First-principles data

| compound | space group | method | remark | result | experiment |
|---|---|---|---|---|---|
| Dy2TeSe2 | Immm | HSE | 4f levels left out | calculated minimum vertical gap between the valence and conduction bands 2.52 eV; calculated E_gap with SO coupling 1.86 eV | - |
| MgGeP2 | I-42d | HSE06+D3 | - | calculated minimum vertical gap between the valence and conduction bands 2.00 eV; calculated E_gap with SO coupling 1.99 eV; D_calc 3.11 g/cm³; formation energy with respect to competing phases 27 meV per atom | MgGeP2 (sphalerite, F-43m): band gap 2.0 eV, density 2.92 g/cm³ (298 K, X-ray) |
| NaMg2Al6VSi6O19(BO3)3(OH)3 | Cm | HSE | - | calculated minimum vertical gap between the valence and conduction bands 3.26 eV | - |
| CaAlSiO4F | C2/c | HSE | - | calculated minimum vertical gap between the valence and conduction bands 7.27 eV | - |
| orthorhombic SiAs2 | - | HSE | - | calculated minimum vertical gap between the valence and conduction bands 1.60 eV | - |
| AgCuInGaTe4 | I-4 | HSEsol | - | calculated minimum vertical gap between the valence and conduction bands 1.11 eV; calculated E_gap with SO coupling 0.87 eV; D_calc 6.09 g/cm³; formation energy with respect to competing phases 5 meV per atom | - |
| Ag2SiSeS2 | Cmc21 | HSE06+D3 | - | calculated minimum vertical gap between the valence and conduction bands 2.48 eV; calculated E_gap with SO coupling 2.26 eV; D_calc 4.94 g/cm³; formation energy with respect to competing phases 47 meV per atom | - |
| SiSeS | P21/c | HSE | - | calculated minimum vertical gap between the valence and conduction bands 3.69 eV | - |
| Na3CuO2 | P42/mnm | r²SCAN | - | calculated minimum vertical gap between the valence and conduction bands 1.76 eV | - |
| Cu2FeSnSe4 | I-42m | HSE | - | calculated minimum vertical gap between the valence and conduction bands 1.03 eV | Cu2FeSnSe4 (stannite, I-42m): optical gap 1.05 eV (approximate, film grown at 350 C, UV-visible spectrophotometry) |
| Cu2ZrSe3 | C2/m | HSE | - | calculated minimum vertical gap between the valence and conduction bands 1.42 eV; calculated E_gap with SO coupling 1.14 eV; D_calc 5.87 g/cm³; formation energy with respect to competing phases -29 meV per atom | - |
| BaAl2O4 | P63 | HSE | - | calculated minimum vertical gap between the valence and conduction bands 5.77 eV | - |
| Ti3GeO8 | Cmmm | r²SCAN | - | calculated minimum vertical gap between the valence and conduction bands 1.96 eV | - |
| KNdO2 | R-3m | r2SCANh | 4f levels left out | calculated minimum vertical gap between the valence and conduction bands 4.99 eV | - |
| BaSrAuN | Cmcm | r2SCANh | - | calculated minimum vertical gap between the valence and conduction bands 0.46 eV; D_calc 7.09 g/cm³; formation energy with respect to competing phases -5 meV per atom | - |
| Li11TiSb5 | Cm | HSE | - | calculated minimum vertical gap between the valence and conduction bands 0.84 eV; calculated E_gap with SO coupling 0.56 eV | - |
| Ac2GeO5 | Pnma | HSE | - | calculated minimum vertical gap between the valence and conduction bands 5.21 eV | - |
| Ag2BeGeO4 | I-4 | HSE | - | calculated minimum vertical gap between the valence and conduction bands 2.50 eV | - |
| Sb2OSe2 | P4/nmm | HSE06+D3 | - | calculated minimum vertical gap between the valence and conduction bands 0.06 eV; D_calc 6.62 g/cm³; formation energy with respect to competing phases 89 meV per atom | - |
| orthorhombic SrBi4Ti4O15 | - | HSE | - | calculated minimum vertical gap between the valence and conduction bands 4.20 eV; calculated E_gap with SO coupling 3.71 eV; D_calc 7.32 g/cm³; formation energy with respect to competing phases 5 meV per atom | density 7.4456 g/cm³ (orthorhombic, four-layer bismuth layer structure, ceramic, X-ray density, X-ray diffraction) |
| ordered CuIn0.5Al0.5S2 | I-42m | HSE | - | calculated minimum vertical gap between the valence and conduction bands 1.76 eV | - |
| HoAsO4 | I41/amd | HSE | 4f levels left out | calculated minimum vertical gap between the valence and conduction bands 6.12 eV | - |
| ZnCN2 | I-42d | HSE | - | calculated minimum vertical gap between the valence and conduction bands 5.30 eV | - |
| beta-Si3N4 | P63/m | HSE | - | calculated minimum vertical gap between the valence and conduction bands 6.00 eV | Si3N4 (Fd-3m): band gap 4.85 eV (powder, soft X-ray emission and absorption) |